Calculated properties

Experimentally, Ga1 S1 (3-layer polytype, R-3m) has a band gap of 2.55 eV (film, room-temperature photoluminescence). LDA predicts that a tungsten atom occupying a gallium lattice site in Ga1 S1 (R-3m) (1 in 14) (remark: doubtful) has a computed widest gap near the Fermi level of 0.420 eV.

In the lab, undoped Cu2HgGeS4 (high-temperature orthorhombic, Pmn21) shows a band gap of 1.6 eV. r2SCAN predicts that a selenium atom occupying a sulfur lattice site in stannite Cu2HgGeS4 (1 in 16) has a computed widest gap near the Fermi level of 0.279 eV and a computed gap between filled and empty levels of 0.279 eV.

r2SCAN gives a molybdenum atom occupying a silicon lattice site in HP3-SiS2 (1 in 8) a computed widest gap near the Fermi level of 1.574 eV and a computed gap between filled and empty levels of 0.331 eV.

As measured, undoped O4 Pb3 (red lead, P42/mbc) has a band gap of 2.14 eV. PBEsol predicts that a bromine atom occupying an oxygen lattice site (site 1 of 2) in O4 Pb3 (P42/mbc) (1 in 16) has a computed widest gap near the Fermi level of 0.965 eV and a computed gap between filled and empty levels of 0.000 eV.

r2SCAN+D3(BJ) predicts that yavapaiite-type BaZrP2O8 has a computed widest gap near the Fermi level of 5.012 eV and a computed gap between filled and empty levels of 5.012 eV.

HSE06 predicts that a selenium atom occupying an oxygen lattice site in Ba2 La1 O6 Ta1 (R-3) (1 in 18) has a computed widest gap near the Fermi level of 3.703 eV and a computed gap between filled and empty levels of 3.703 eV.

PBEsol gives Al1 As4 Ga7 P4 (R3m) a computed widest gap near the Fermi level of 1.018 eV and a computed gap between filled and empty levels of 1.018 eV.

In the lab, undoped Al2SiO5 (kyanite, P-1) shows a band gap of 9.4 eV (300 K, normal-incidence specular reflectance). PBE0 gives Bi substituting for Al (site 4 of 4) in kyanite (Al2SiO5) (P-1) (1 in 8) (remark: doubtful: the cell isn't fully relaxed) a computed widest gap near the Fermi level of 5.949 eV and a computed gap between filled and empty levels of 5.949 eV.